Calculated properties

Task: estimate the hybrid DFT (HSE06) result for BaBS₃ (space group P1, triclinic).
Answer: lattice constant a 4.450 Å, unit-cell edge length b 6.728 Å and lattice parameter c 9.450 Å

In experiments on Zr2Si (I4/mcm), the volume is 19.39 Å³/atom (diffraction).
Task: estimate the DFT (r2SCAN) result for dizirconium silicide (Zr₂Si) (space group P6̄2m, hexagonal).
Answer: average volume per atom 20 Å³/atom

Task: estimate the DFT (r2SCAN) result for neutral v_Ba (site 3 of 3) in Ba₄Bi₂O (space group P2₁/m, monoclinic) (28-atom cell, from the pure elements).
Answer: E_f 3.6 eV

Task: estimate the DFT-PBEsol result for neutral v_Zr (next to 4 S and 2 Se) in a sheet of Zr₃S₂Se₄ (27-atom cell) (remark: doubtful).
Answer: CBM depth below vacuum 4.8 eV

Task: estimate the DFT (r2SCAN) result for the (100) facet of calcium orthostannate (Ca₂SnO₄) (space group Pbam, orthorhombic) (5.7 Å film).
Answer: CBM depth below vacuum 3.5 eV

Q: What does hybrid DFT (HSE06) give for the (101) surface of TiNiSi2 (space group P4/nmm) (9.8 Å film)?
A: The workfunction is 4.8 eV.

Q: What does hybrid DFT (HSE06) give for the (101) facet of WSi (space group P4/nmm, tetragonal) (11.0 Å film)?
A: The workfunction is 4.8 eV.

Task: estimate the PBEsol+U+SOC result for the (112̄0) facet of LiCrSe₂ (space group R3̄m, rhombohedral) (7.3 Å film).
Answer: largest single-site spin moment (m_max) 3.501 μB and largest magnitude of the atomic orbital moment μ_L 0.017 μB